Computed values

SevenNet-l3i5 (machine-learned potential) predicts that rhombohedral Pb5SSe3Te [R3m] has a ΔHf of -0.5 eV per atom. DFT (PBEsol) predicts that rhombohedral HgMg4SSe4 [R3m] has a ΔHf of -1.0 eV per atom. DFT (r2SCAN) gives orthorhombic Au2BaGeTe4 [I222] a length of lattice vector a of 7.246 angstrom, a unit-cell edge length b of 8.487 angstrom, a c of 8.887 angstrom, a ρ of 6.771 g/cm^3 and an average nearest-neighbour interatomic distance of 2.740 angstrom. WC predicts that orthorhombic AlIrRhTa [Pmmm] has an electronic density of states near the Fermi level (within about 0.2 eV) of 0.720 states/eV per atom and a Fermi velocity averaged over the Fermi surface of 3.964 10⁵ m/s. DFT (PBEsol) gives LuRu3B [Pm-3m] (on the lattice of HfRu3B) an electronic density of states near the Fermi level (within about 0.2 eV) of 1.326 states/eV per atom. DFT (r2SCAN) predicts that Sn3Pb2Si3 [Amm2] (at 2 GPa) has a maximum first-shell bond length around tin of 2.876 angstrom and a ΔV/V0 of -3.744 %. rVV10 predicts that monoclinic PoSe2 [C2/m] (remark: without LO-TO splitting) has a maximum zone-center phonon frequency (no LO-TO splitting) of 156 cm^-1. PET-MAD-S 1.6 (machine-learned potential) predicts that zircon-type hafnium(IV) silicate (-1% [110] uniaxial strain) has a strain energy per atom of 0.535 meV atom⁻¹ and a uniaxial tensile stress (negative in compression) of -1.633 GPa. DFT (PBEsol) gives SrCu2O3 [Cmmm] (at 15 GPa) an average volume per atom of 11 Å3/atom. DFT (r2SCAN) gives cubic yttrium platinum antimonide [F-43m] a length of lattice vector a of 6.585 angstrom, a ρ of 9.437 g/cm^3, an average nearest-neighbour interatomic distance of 2.852 angstrom and a mean bond length at the Y site for 4-fold coordination of 2.852 angstrom. When it is measured, a = 6.532 Å (powder). PBEsol+DMFT predicts that ZrTi2Co6Sn3 [Immm] has a largest lasting magnetic moment of any d shell in the paramagnetic regime of 0.586 μB, a highest instantaneous on-site magnetic moment of the d electrons of 1.590 μB and a ratio of the quasiparticle effective mass to the band mass of 2.096. hybrid DFT (HSE06) gives gamma′-Co3Ta (remark: without LO-TO splitting) a maximum zone-center phonon frequency (no LO-TO splitting) of 307 cm^-1.